DFT results

AlSiCN (No. 156)
functional: r²SCAN
cell volume per atom: 10.4 Å³/atom

MgZr3P4 (Pm-3m)
functional: r²SCAN
cell volume per atom: 18.7 Å³/atom

Na₄WMo₃O₁₄ (No. 4)
functional: r²SCAN
density: 4.82 g/cc
signed distance to the hull of all other phases (positive above): 35 meV per atom
cohesive energy of the solid: 5.34 eV/atom

Rb₂Al₂Sb₂O₇ (No. 164)
functional: a calculation of effective masses (r2SCAN on HSE06's structure, without spin-orbit coupling)
r2SCAN-calculated average mh*: 5.29 m₀
electron density-of-states effective mass: 1.22 m₀
minimum directional electron effective mass: 0.63 m₀
m*e along the heaviest axis: 1.32 m₀
vertical energy gap from the conduction band edge to the next band up: 1.56 eV
hole density-of-states effective mass: 12.03 m₀

HgSc2S4 (Fd-3m), temperature: 300, grain: 50
functional: Boltzmann equation in PET-OMAD, on a structure that the potential relaxed and DFT didn't
relative coherence contribution to the lattice thermal conductivity at 300 K (BTE, machine-learned potential): 13 %
τ_4ph⁻¹/τ_tot⁻¹ for heat-carrying phonons at T = 300 K (machine-learned potential, Boltzmann equation): 10 %
thermal-conductivity-weighted median phonon mean free path at 300 K from the BTE with a machine-learning interatomic potential: 7.4 nm
orientationally averaged lattice thermal conductivity κ_lat with grain-boundary scattering (d = 50 nm, T = 300 K, ML potential, BTE): 1.64 W/(m·K)

TbInTa2O8 (P2)
functional: r²SCAN
density: 8.49 g/cc

CuTe₂I (No. 14)
functional: HSE06
calculated band gap: 1.51 eV
measured: optical gap = 1.2 eV (single crystal, 298 K, spectral reflectance)

Cs₂PdSn₆ (No. 189)
functional: LDA
formation enthalpy: -0.26 eV/atom

Pb2CdWO6 (R-3), no spin
functional: HSE06
calculated min. direct gap: 3.54 eV
density: 9.61 g/cc

Cu15Si4-type Li₁₅Ge₄
functional: r²SCAN
formation enthalpy: -0.36 eV/atom

Heusler LuCu₂In (No. 225)
functional: anisotropic Eliashberg theory in r2SCAN
superconducting transition temperature from anisotropic Eliashberg theory with the r2SCAN functional: 0.0 K

SrHF (No. 131)
functional: optB86b-vdW
formation enthalpy: -2.35 eV/atom

NaCaAs (No. 189)
functional: r²SCAN
formation enthalpy: -1.03 eV/atom

ThPt₂ (No. 139)
functional: r2SCAN, for the best-conducting or the mean polarisation
lowest plasmon energy for the electric field along the most conductive direction or averaged over directions: 1.02 eV

Zn₂GeSiAs₄ (No. 17)
functional: r2SCAN+rVV10
electron effective mass: 0.20 m₀

NaLi₄ (No. 139)
functional: r²SCAN
frequency of the lowest-lying optic mode at the zone centre: 105 cm-1
highest Γ-point phonon frequency without LO–TO splitting: 313 cm-1

Zn₃WN₄ (No. 31)
functional: DD-r2SCANH with spin-orbit coupling
calculated band gap: 4.16 eV
measured: band gap = 4.0 eV (powder, diffuse reflectance)

L12 MnZn3 (Pm-3m)
functional: r²SCAN
largest site-resolved magnetic moment: 3.56 Bohr magnetons
net magnetization: 0.00 T
unsigned degree of spin polarisation at EF: 0.0 %
energy gain of the FM state over the most stable alternative spin configuration: -39 meV per magnetic atom
measured: MnZn3 (α): ordered moment = 2.5 μB (for Mn, neutron diffraction)

TaNbSe₂Cl₂ (No. 31)
functional: r²SCAN
cell volume per atom: 22.0 Å³/atom

Ba₂Hg (No. 139)
functional: r2SCAN+rVV10, from the Fermi surface
mean plasma energy ħω_p: 3.62 eV

RuBe₃ (No. 139)
functional: r²SCAN
cell volume per atom: 9.4 Å³/atom

Pa₂Co (No. 140)
functional: r²SCAN
density: 14.56 g/cc
signed distance to the hull of all other phases (positive above): 21 meV per atom
cohesive energy of the solid: 5.96 eV/atom
D(EF): 1.21 per eV per atom

Nb₂Te₄O₁₃ (No. 14)
functional: r2SCAN+D4
formation enthalpy: -1.69 eV/atom

Rb₄K₃NaO₄ (No. 215)
functional: r²SCAN
magnetic moment per atom: 0.00 μB/atom